Calculated properties

crystal & symmetry & case & functional & remark & result & observed \\
\hline
HfSnSiGeO8 & Imm2 & - & PBE & - & E$_{mix}$ (ref. Sn$_2$SiGeO$_8$ and Hf$_2$SiGeO$_8$, both Immm) 10.45 meV/atom & - \\
(0 1 0) MgSb$_2$ surface & P2$_1$/m, monoclinic & film thickness 10.1 Å & optB88-vdW & - & WF 3.91 eV & - \\
ordered HfS$_{0.5}$Se$_{1.5}$ & Pm, monoclinic & 2D form, 3 layers thick & r2SCAN+D3(BJ) & - & cleaving energy 0.34 J/m2 & - \\
BaSrCd4P4 & P-1 & Ge substituting for P (site 1 of 2), 1 in 12 & PBEsol & doubtful & total spin moment m$_s$ of the cell 0.196 μB; largest local magnetic moment (spin contribution) 0.036 μB & - \\
β-ZrNCl & - & 2D form, 1 layer thick & r2SCAN+rVV10 & - & conduction-band effective mass 0.54 m_e & - \\
Sn2Te3Se & Cm & - & RPBE+D3+SOC & doubtful: it includes the strain energy of another functional's geometry & E$_{form}$ -0.18 eV atom⁻¹ & - \\
SnSSe & - & neutral Sn-site vacancy (next to 2 S and 4 Se) in a sheet, 27 atoms per supercell & HSE06 & doubtful & valence band maximum below the vacuum level 6.41 eV & - \\
tolbachite (CuCl$_2$) & - & - & PBE+D3(BJ) & - & volume 21.5 Å^3/atom & volume 21.92 Å³/atom (diffraction) \\
TiSi & - & (100) surface slab, around 7 angstroms thick, outermost titanium swapped out for vanadium & PBEsol & - & calculated VBM–CBM gap 0.00 eV & - \\
Pb$_2$HfZrO$_6$ & P4/mmm, tetragonal & - & PBE & - & unit-cell parameter a 4.169 Å; lattice parameter c 8.342 Å; density 8.933 g/cc; mean nearest-neighbor separation 2.252 Å; mean interatomic distance between zirconium and its 6 nearest neighbouring atoms 2.090 Å & - \\
lautite (CuAsS) & - & substitutional Te on the S site, 1/8 substitution & PBE & - & substitution energy 0.64 eV & - \\
MgZnO2 & Cm & (010) surface, 8.1 Å film & PBE & - & electron affinity χ 3.52 eV & - \\
Ti$_6$V$_3$WSi$_6$ & P312, trigonal & - & optB88-vdW & - & E$_{form}$ -0.62 eV atom⁻¹ & - \\
InGaAl2Se6 & R3 & - & PBE & - & incompressibility 66 GPa & - \\
Sn$_3$PtS$_2$Se$_6$ & - & 2D form & r²SCAN & doubtful & electron affinity χ 4.95 eV & - \\
MgHg$_2$ & - & (001) surface slab, thickness t ≈ 14 Å (ordered-cell indices), Pb substitution at the outermost Hg sites & revPBE & - & DOS within ~0.2 eV of E$_F$ 0.339 states/eV per atom & - \\